Calculated properties

Task: estimate the r2SCAN+rVV10 result for Mn5Si3-type Zr5Si3.
Answer: average volume per atom 19.2 Å^3/atom
In the lab, Zr5Si3 (P63/mcm) shows a volume of 18.71 Å³/atom (diffraction).

Task: estimate the r2SCAN meta-GGA result for copper(I) vanadate (I-42m).
Answer: average volume per atom 11.5 Å^3/atom

Q: What does r2SCAN meta-GGA give for Sr2GaTaO6 (I4/m)?
A: The average volume per atom is 12.3 Å^3/atom.
Experiment gives Sr2GaTaO6 (I4/m) a volume of 12.27 Å³/atom (298 K, diffraction).

Q: What does r2SCAN meta-GGA give for Tl2ZnSnS4 (I-42m)?
A: The average volume per atom is 25.1 Å^3/atom.